Calculated properties

Task: estimate the HSE06, on the structure from r²SCAN+U, of the electrons alone, at long wavelengths result for V4O7 [P-1].
Answer: birefringence 1.601 and refractive index 3.367

Q: What does r²SCAN0, of the electrons alone, at long wavelengths give for Ba3Ga4O9 [P-1, #2]?
A: The birefringence is 0.016 and the refractive index is 1.726.

Q: What does B3LYP, of the electrons alone, at long wavelengths give for scheelite-type BaMoO4 [I41/a]?
A: The birefringence is 0.011 and the refractive index is 1.777.

Task: estimate the r²SCAN, of the electrons alone, at long wavelengths result for Ag2ZnSiO4 [Pc].
Answer: birefringence 0.017 and refractive index 2.015

Task: estimate the r²SCAN, of the electrons alone, at long wavelengths result for Hg2BeTe3 [Imm2, #44].
Answer: birefringence 0.022 and refractive index 3.312

Q: What does r²SCAN0, of the electrons alone, at long wavelengths give for Rb2HfO3 [Cmcm]?
A: The birefringence is 0.064 and the refractive index is 1.673.

Task: estimate the r²SCAN, of the electrons alone, at long wavelengths result for Pb3CrO6 [Cmc21, #36].
Answer: birefringence 0.156 and refractive index 2.304

Task: estimate the r²SCANh, of the electrons alone, at long wavelengths result for KNdO2 [R-3m, #166].
Answer: birefringence 0.172 and refractive index 1.835

As measured, GaP (F-43m) has a refractive index of 3.02.
Q: What does r²SCANh, of the electrons alone, at long wavelengths give for zinc-blende GaP [F-43m]?
A: The birefringence is 0.000 and the refractive index is 2.981.

Task: estimate the HSE06, on the structure from r²SCAN+U, of the electrons alone, at long wavelengths result for Mn2V3O8 [C2/m, #12].
Answer: birefringence 0.415 and refractive index 2.284

Task: estimate the HSE06, on the structure from r²SCAN+U, of the electrons alone, at long wavelengths result for Ba9Ca3La4Fe8O30 [P1, #1].
Answer: birefringence 0.041 and refractive index 2.032

Q: What does r²SCAN, of the electrons alone, at long wavelengths give for BaLu2O4 [Pnma]?
A: The birefringence is 0.032 and the refractive index is 2.023.

Task: estimate the r²SCAN, of the electrons alone, at long wavelengths result for AgCuCdSiSe4 [I-4, #82].
Answer: birefringence 0.000 and refractive index 2.844

Q: What does r²SCAN, of the electrons alone, at long wavelengths give for Cu2Ga2Te3S [C2, #5]?
A: The birefringence is 0.064 and the refractive index is 3.284.

Q: What does r²SCAN, of the electrons alone, at long wavelengths give for Lu6WO12 [R-3]?
A: The birefringence is 0.046 and the refractive index is 2.092.

Q: What does r²SCANh, of the electrons alone, at long wavelengths give for SrTa6O16 [Amm2, #38]?
A: The birefringence is 0.249 and the refractive index is 2.162.

Task: estimate the r²SCAN, of the electrons alone, at long wavelengths result for Ta9VO25 [I-4, #82].
Answer: birefringence 0.086 and refractive index 2.174

Q: What does r²SCANh, of the electrons alone, at long wavelengths give for NdAgTe2 [P-421m, #113]?
A: The birefringence is 0.140 and the refractive index is 2.979.

Q: What does PBE0, of the electrons alone, at long wavelengths give for Ca4TiSn3Si4O20 [P-1]?
A: The birefringence is 0.050 and the refractive index is 1.795.

Task: estimate the HSEsol, of the electrons alone, at long wavelengths result for Sr2OTe [P4/nmm, #129].
Answer: birefringence 0.086 and refractive index 2.174

Task: estimate the HSE06+D3, of the electrons alone, at long wavelengths result for CuPt-ordered GaAlAs2.
Answer: birefringence 0.008 and refractive index 3.033

Q: What does r²SCAN0, of the electrons alone, at long wavelengths give for Y3AlO6 [Cmc21, #36]?
A: The birefringence is 0.018 and the refractive index is 1.839.

Task: estimate the HSE06, on the structure from r²SCAN, of the electrons alone, at long wavelengths result for Mn2InMo3Se8 [R-3m, #166].
Answer: birefringence 0.001 and refractive index 2.899

Task: estimate the HSE06+D3, of the electrons alone, at long wavelengths result for ZrSe2 [P-3m1].
Answer: birefringence 0.759 and refractive index 3.300

Q: What does r²SCANh, of the electrons alone, at long wavelengths give for Sr2Ta2O7 [Cmcm, #63]?
A: The birefringence is 0.071 and the refractive index is 1.986.

Q: What does HSE06, on the structure from r²SCAN+U, of the electrons alone, at long wavelengths give for Fe4Ti2O9 [Cc, #9]?
A: The birefringence is 0.214 and the refractive index is 2.454.

Task: estimate the HSE06+D3, of the electrons alone, at long wavelengths result for CuPt-type InGaP2.
Answer: birefringence 0.014 and refractive index 2.988

Task: estimate the HSE06, of the electrons alone, at long wavelengths result for LaNbO3(TeO3) [P-1].
Answer: birefringence 0.131 and refractive index 2.036

Task: estimate the r²SCAN0, of the electrons alone, at long wavelengths result for Zn2AuF5 [Cmcm, #63].
Answer: birefringence 0.018 and refractive index 1.599

In the lab, MgSiO3 (clinoenstatite) shows a refractive index of 1.66 (at 589 nm, single listed index). In the lab, MgSiO3 (enstatite, Pbca) shows a size of the birefringence of 0.009 (single crystal, at 589 nm, natural mineral, gamma minus alpha).
Q: What does r²SCAN, of the electrons alone, at long wavelengths give for MgSiO3 [P-1, #2]?
A: The birefringence is 0.034 and the refractive index is 1.664.

Measurements on MgO (Fm-3m) find a refractive index of 1.66 (at 4300 nm, 298 K).
Q: What does HSE06, of the electrons alone, at long wavelengths give for MgO [Fm-3m, #225]?
A: The birefringence is 0.000 and the refractive index is 1.724.

Task: estimate the PBEsol+U, on the structure from r²SCAN+U, of the electrons alone, at long wavelengths result for Fe3(P2O7)2 [P21/c, #14].
Answer: birefringence 0.087 and refractive index 1.992